Crystal  Space group  Functional  Remark  V/N [Å³/atom]  measured
hexagonal La3Ag2NiSn3  No. 189  r2SCAN  -  24.9  -
RuRh2Co2Al5  Cm  r2SCAN  -  12.5  -
trigonal MgLa3Al2  No. 164  PET-OMat-S (machine-learned potential)  -  28.5  -
orthorhombic MgSbAs  No. 36  PET-OMAD-S (machine-learned potential)  -  24.5  -
tetragonal Rb (rubidium)  No. 139  MACE-MPA-0 (machine-learned potential)  doubtful  88.4  Rb (Im-3m): volume 88.37 Å³/atom (77 K, diffraction)
double perovskite Ca2NiWO6  -  HSE06  -  11.5  volume 11.50 Å³/atom (diffraction)
hexagonal LaNi2In  No. 194  PET-OMat-S (machine-learned potential)  -  20.1  -
Hf3Cr2FeAu3Si6  F222  r2SCAN  -  15.9  -